{"compound": "Cr3Si-type Ti3Pt", "system": "at 1.5 GPa", "method": "MEAM (force field)", "V/N [Å³ per atom]": 16.3, "measured": "Ti3Pt (Pm-3n) at ambient pressure: volume = 15.91 Å³/atom (diffraction)"}
{"compound": "hexagonal CsBrF2", "space_group": "#194", "method": "PET-MAD-S 1.6 (machine-learned potential)", "V/N [Å³ per atom]": 30.9}
{"compound": "Mg2AuAg", "space_group": "P4/mmm", "method": "DFT-r2SCAN", "V/N [Å³ per atom]": 17.7}
{"compound": "Ba2RuRhGe2", "space_group": "P-4m2", "method": "vdW-DF-C09", "V/N [Å³ per atom]": 24.7}
{"compound": "tetragonal ordered In0.25Ga0.5Al0.25As", "space_group": "#111", "method": "DFT-PBEsol", "V/N [Å³ per atom]": 24.0}
{"compound": "tetragonal Zr3AgZn2", "space_group": "#123", "system": "(001)-plane biaxial strain: -0.8%", "method": "DFT-r2SCAN", "V/N [Å³ per atom]": 18.9}
{"compound": "tetragonal V3Al", "space_group": "#123", "method": "HSE03", "V/N [Å³ per atom]": 13.6}
{"compound": "Ba2Zn2SiGe", "space_group": "P-6m2", "method": "DFT-PBEsol", "V/N [Å³ per atom]": 26.3}